Simulation summary

We ran LDA on RbLiCdS2 in P3m1 and found that its computed smallest direct gap is 1.498 eV. We ran HSE06 on InAlBP3 in Cm and found that its computed smallest direct gap is 1.456 eV. When In2CF2 in P-3m1 is calculated with PBE0, the computed smallest direct gap is 1.021 eV. We ran DD-r2SCANH on ScAl3N4 in P3m1 (-3% biaxial (0001) strain at constant perpendicular cell length) and found that its computed smallest direct gap is 4.715 eV. When CdZn4O5 in C2/m is calculated with r2SCAN+D3(BJ), the computed smallest direct gap is 1.418 eV. We ran LDA on InAl3Sb2P2 in P3m1 and found that its computed smallest direct gap is 0.189 eV. We ran r2SCAN+D3(BJ) on TeCl3 in Cm (at 2 GPa) and found that its computed smallest direct gap is 3.021 eV. We ran HSE06 on Sc3AlN4 in C2/m (+1.5% biaxial (001) strain at constant perpendicular cell length) and found that its computed smallest direct gap is 2.331 eV. When unstrained ZnTiO3 (R-3) is measured, the band gap is 3.1 eV. We ran B3LYP on hexagonal zinc metatitanate (uniaxially strained by +1.5% along [0001]) and found that its computed smallest direct gap is 5.027 eV. Experimentally, unstrained MgSe (zinc blende, F-43m) has a band gap of 4.05 eV (300 K). We ran HSE06 on magnesium selenide in P42/mnm ([001]–[110] shear strain: +1.12%) and found that its computed smallest direct gap is 3.640 eV. When GaAlN2 in I-42d (-0.75% biaxial strain in the (001) plane) is calculated with DD-r2SCANH, the computed smallest direct gap is 4.925 eV. When K2Cd2OSe2 in C2/m (-1.5% isotropic strain within the (010) plane) is calculated with evGW@r2SCAN, the computed smallest direct gap is 2.965 eV. When NaSr2LaSe4 in P2/m (-1% biaxial strain in the (001) plane) is calculated with HSE06, the computed smallest direct gap is 2.232 eV. We ran LDA on LaGeN2F in Cmcm (uniaxial [100] strain of -2.4%, laterally clamped) and found that its computed smallest direct gap is 1.430 eV. We ran EV93 on Li2CdGeSe2Te2 in Fmm2 and found that its computed smallest direct gap is 1.032 eV. In the lab, Cu2ZnSiS4 (wurtz-stannite, Pmn21) shows a smallest direct gap of 3.32 eV (300 K). When kesterite Cu2ZnSiS4 in I-4 is calculated with HSE06, the computed smallest direct gap is 2.988 eV. We ran GW (G0W0 from HSE06) on Sc2InAlN4 in Pm (+1.5% biaxial (010) strain at constant perpendicular cell length) and found that its computed smallest direct gap is 3.133 eV. When RbK3Na2As2 in P3m1 (uniaxially strained by -3% along [11-20]) is calculated with HSE06, the computed smallest direct gap is 0.653 eV, the energy relative to the unstrained cell is 2.917 meV/atom and the uniaxial stress, positive in tension is -0.943 GPa. We ran HSE06 on Hg2Zn3S2Se3 in R3m (at the lattice parameters of Cd2Zn3S2Se3) and found that its computed smallest direct gap is 0.893 eV. In the lab, Mg2GeO4 (spinel, Fd-3m) shows an optical gap of 5.1 eV (film, spectroscopic ellipsometry). We ran HSE06 on magnesium orthogermanate in P-3m1 and found that its computed smallest direct gap is 5.426 eV. When SnPb2O4 in P1 (+3% isotropic strain within the (001) plane) is calculated with rVV10, the computed smallest direct gap is 1.668 eV. When Rb2HgTe in Fm-3m is calculated with AM05+SOC, the computed smallest direct gap is 1.672 eV. Experimentally, unstrained Cd4HgTe5 (alloy, F-43m) has a band gap of 1.05 eV (300 K, optical transmission). We ran HSE06 on Cd4HgTe5 in R3m (+4.5% shear strain between [11-20] and [0001]) and found that its computed smallest direct gap is 0.923 eV, its energy relative to the unstrained cell is 2.913 meV/atom and its shear stress is 0.587 GPa. We ran HSE06+D3(BJ) on HfZrS4 in P2/m (-2.4% biaxial (001) strain at constant perpendicular cell length) and found that its computed smallest direct gap is 1.658 eV. We ran HSE06+D3(BJ) on Te2As2S in R-3m (at 2 GPa) and found that its computed smallest direct gap is 0.742 eV. Measurements on SiC (cubic, F-43m) find a smallest direct gap of 6.0 eV (300 K). When SiC in Pmm2 is calculated with HSE06, the computed smallest direct gap is 1.343 eV. Experiment gives unstrained Bi2O3 (β, tetragonal, P-421c) a band gap of 2.58 eV. When HP-bismuth oxide (+0.8% isotropic strain within the (10-10) plane) is calculated with HSE06, the computed smallest direct gap is 2.755 eV, the energy relative to the unstrained cell is 0.442 meV/atom and the mean in-plane stress, positive in tension is 0.571 GPa. When CaZnOSe in P63mc is calculated with SCAN, the computed smallest direct gap is 2.560 eV. When GaAlAs2 in P3m1 (+1.5% biaxial (0001) strain at constant perpendicular cell length) is calculated with SCAN, the computed smallest direct gap is 0.872 eV. We ran r2SCAN50 on ScAl5N6 in P-4m2 and found that its computed smallest direct gap is 6.875 eV. We ran HSE06 on BaCdTiSe4 in P4/nbm and found that its computed smallest direct gap is 2.869 eV. When CdGe2I6 in C2/m is calculated with LDA (VWN), the computed smallest direct gap is 2.219 eV.